Simulation summary

Within r²SCAN+D4, the (001) surface of Li4OI2 (I4/mmm) is found to have an ionization potential (IP) of 6.27 eV.

Within DFT (PBE), the (311) facet of fluorite-type SnO₂ is found to have an ionization potential (IP) of 7.71 eV. Measurements on SnO2 (rutile, P42/mnm) find an ionisation energy of 8.5 eV.

Within r²SCAN+rVV10, the (10-10) surface of ThTe2 (P-62m) is found to have an ionization potential (IP) of 5.86 eV.

Within r2SCAN meta-GGA, the (10-10) surface of LiBaPO4 (P63) is found to have an ionization potential (IP) of 5.09 eV.

Within r²SCAN+rVV10, the (001) surface of CsCaAs (P4/nmm) is found to have an ionization potential (IP) of 2.14 eV.

The (010) facet of TiOCl₂ (Imm2) was studied in r²SCAN+rVV10, where its ionization potential (IP) equals 7.91 eV.

The (10-10) surface of La3CuSiS7 (P63) was studied in r2SCAN meta-GGA, where its ionization potential (IP) equals 5.57 eV.

The (001) facet of RhTaF₈ (rhodium tantalum fluoride) (P1̄) was studied in r²SCAN+rVV10, where its ionization potential (IP) equals 8.07 eV.

The (10-12) surface of SrAgAs (P63/mmc) was studied in r²SCAN+rVV10, where its ionization potential (IP) equals 3.41 eV.

The (11-20) surface of ReSiB2P3 (P63mc) was studied in r2SCAN meta-GGA, where its ionization potential (IP) equals 4.98 eV.

The (0001) surface of NiS2 (P-3m1) (no spin) was studied in r2SCAN meta-GGA, where its ionization potential (IP) equals 5.92 eV.

The (131) facet of Li₂PtO₃ (lithium platinum oxide) (C2/m) was studied in r2SCAN meta-GGA, where its ionization potential (IP) equals 4.97 eV.

Within r2SCAN meta-GGA, the (100) facet of GeSi₁₀N₁₂ (I4̄3m) is found to have an ionization potential (IP) of 6.08 eV.

The (001) facet of TaVO₂(PO₄)₂ (P4/n) was studied in r2SCAN meta-GGA, where its ionization potential (IP) equals 8.79 eV.

Within r²SCAN+rVV10, the (210) surface of K2BiTaO6 (Fm-3m) is found to have an ionization potential (IP) of 5.17 eV.

The (110) facet of NbOCl₃ (P4̄2₁m) was studied in r²SCAN+rVV10, where its ionization potential (IP) equals 8.31 eV.